Simulation summary

PBE+D4 predicts that rutile MgF₂ has a calculated band gap of 6.61 eV. As measured, it has an optical gap of 11.8 eV (single crystal, approximate one-photon absorption edge).
HSEsol gives tetragonal PbTiO3 (P4mm) (+2.4% uniaxial strain along [100]) a calculated band gap of 3.12 eV.
HSE06+D3(BJ) predicts that B1 GaN has a calculated band gap of 1.61 eV. In the lab, GaN (phase not stated) shows a band gap of 3.5 eV (300 K, direct, approximate).
HSE06 hybrid DFT gives TlI (P6₃/mmc, #194) a calculated band gap of 3.25 eV. In the lab, TlI (Cmcm) shows a band gap of 2.8 eV.
HSE06@PBE predicts that MoSSe (P6₃mc, #186) (+2.25% biaxial (0001) strain at constant perpendicular cell length) has a calculated band gap of 1.12 eV. In the lab, MoSSe (P3m1) shows a band gap of 1.96 eV (film, 1 layer, 13 K, scanning tunnelling spectroscopy).
GLLB-SC gives GeSe (Cmcm, #63) a calculated band gap of 0.90 eV. Measurements on GeSe (orthorhombic, Pnma) find a band gap of 1.16 eV.
GFN1-xTB (tight binding) predicts that Mo₂WZrS₈ (Pmm2, #25) (+2% strain applied along the [100] axis) (remark: doubtful: it relaxed to a cell whose proportions differ from the given one's by over 8%) has a calculated band gap of 0.00 eV.
HSE06 hybrid DFT predicts that BiTaS4 (P-6m2) has a calculated band gap of 0.00 eV.
rSCAN gives NaAgBr₂ (R3̄m, #166) (with the lattice vectors of AgNaCl₂) a calculated band gap of 3.12 eV.
r²SCAN+rVV10 predicts that AlV₃C₂ (P6₃/mmc, #194) (with the lattice vectors of Mo₃AlC₂) has a calculated band gap of 0.00 eV.
SCAN predicts that SnBi2Se4 (I-4m2) has a calculated band gap of 0.00 eV.
r2SCAN meta-GGA predicts that Ga₄ZnHgS₈ (C2, #5) (under 3 GPa pressure) has a calculated band gap of 2.24 eV.
PBE0@PBE predicts that willemite-II Si3N4 (I-43d) (at 8 GPa) has a calculated band gap of 6.29 eV. In experiments on Si3N4 (amorphous) at ambient pressure, the band gap is 5.0 eV (stoichiometric).
PBE+U gives FeCl₂ (P4₂/mnm, #136) (remark: not the ground state) a calculated band gap of 3.13 eV.
rev-vdW-DF2 predicts that Sn₂MoS₃Se₃ (Cm, #8) has a calculated band gap of 0.00 eV.
DFT-LDA predicts that NiSbTe4 (P2/m) (-0.8% biaxial strain in the (010) plane) has a calculated band gap of 0.00 eV.
r²SCAN+D3(BJ) gives Ga₂TeSe (R3m, #160) a calculated band gap of 0.92 eV. Measurements on GaTe0.5Se0.5 (alloy, monoclinic, C2/m) find a band gap of 1.8 eV (nanostructure, photoluminescence).
HSE06 hybrid DFT gives RuSbAs (Pmn2₁, #31) (-2% biaxial strain parallel to (010)) a calculated band gap of 0.81 eV.
DFT (PBEsol) gives zincblende ZnS (F4̄3m, #216) (+1% biaxial strain parallel to (001)) a calculated band gap of 1.89 eV. As measured, unstrained ZnS (β, zincblende, F-43m) has a band gap of 3.84 eV.
RPBE+D3 gives AlGa₃P₃As (Amm2, #38) (-2.4% strain applied along the [100] axis) a calculated band gap of 1.21 eV.
HSEsol gives a sheet of GeSnS2Se2 (+2.4% uniaxial strain along a shortest lattice vector) a calculated band gap of 1.15 eV.
AM05 gives Zr3N2O3 (Cmc21) (-0.75% biaxial strain in the (001) plane) a calculated band gap of 2.74 eV.
HSEsol predicts that LiMnPO4 (Pnma) (remark: not the ground state) has a calculated band gap of 4.62 eV.
B3LYP gives GeSi₇C₈ (P3m1, #156) a calculated band gap of 3.15 eV.